First-principles data

Formula; Space group; Functional; Remark; Volume [Å³ per atom]; lab value
InGaPAs; P2221; HSE06; -; 24.0; -
Nb6CuP2; P-62m, #189; MACE-MPA-0 (machine-learned potential); -; 15.8; -
Ga4AlP4Sb; Cm, #8; HSE06; -; 21.9; -
Co6Pd3PtNi6; Fmm2; PBEsol; -; 11.6; -
BaCu2P4; I4/mmm; PBEsol; -; 18.5; -
BaPt2CuAu2; Cccm, #66; PBEsol; -; 19.3; -
BaSrZr2O6; I-42m, #121; MACE-MPA-0 (machine-learned potential); -; 14.9; -
TiCuGeSi; P4/nmm, #129; CHGNet 0.3.0 (machine-learned potential); -; 14.5; -
Li3MoO3F3; R3; r²SCAN; -; 10.1; -
BeZn2S3; Imm2; r²SCAN; -; 17.7; -
HfTi2Ru4Al; Pmmm, #47; r2SCAN+SOC; -; 14.8; -
Mg2CdHgSe4; P3m1, #156; PBEsol; -; 27.3; -
ZrNbFe2As2; Pmn21, #31; PBEsol; -; 14.2; -
Ce2Co3IrB4C2; C222, #21; SG4; -; 11.1; -
rutile magnesium fluoride; P42/mnm, #136; PBE0; -; 11.0; volume = 10.87 Å³/atom (diffraction)
VCu3Ru5; Imm2, #44; PBEsol; -; 12.7; -
Ti2HgBr4; C2/m; PBEsol; -; 27.9; -
Al3Ga3PAs2Sb3; Cm, #8; HSE06; -; 25.5; -
Fe6Ga; R-3m, #166; PET-OMat-S (machine-learned potential); -; 11.7; -
Cu2GeSTe2; Cm, #8; PBEsol; -; 23.2; -
BeHg4S5; I-4, #82; PBEsol; -; 22.6; -
YNi2CuGa4; R-3m, #166; SevenNet-l3i5 (machine-learned potential); -; 15.5; -
Ta2Nb3Ge; Cmmm, #65; r²SCAN; -; 17.5; -
CaMg2Hg3O6; C2/m; r²SCAN; -; 14.5; -
cubic barium stannate; Pm-3m, #221; r²SCAN; -; 14.1; volume = 13.87 Å³/atom (diffraction)
BaSr3Mg4Ag4; Amm2; PET-OMat-S (machine-learned potential); -; 29.6; -
SrMg2P2; P-3m1, #164; PBEsol; -; 22.7; -
rock-salt BaO; Fm-3m; HSE06; -; 21.2; -
Ni3AuIn8; Ibam; HSE06; -; 19.4; -
Hf4MoPd; P4/mmm, #123; r2SCAN+D3(BJ); -; 18.9; -
KLiZnTe2; C2/m; PBEsol; -; 28.8; -
Ag2Zn3Ga2; C2/m, #12; PET-OMat-S (machine-learned potential); doubtful: it relaxed to a cell whose proportions differ from the given one's by over 8%; 16.6; -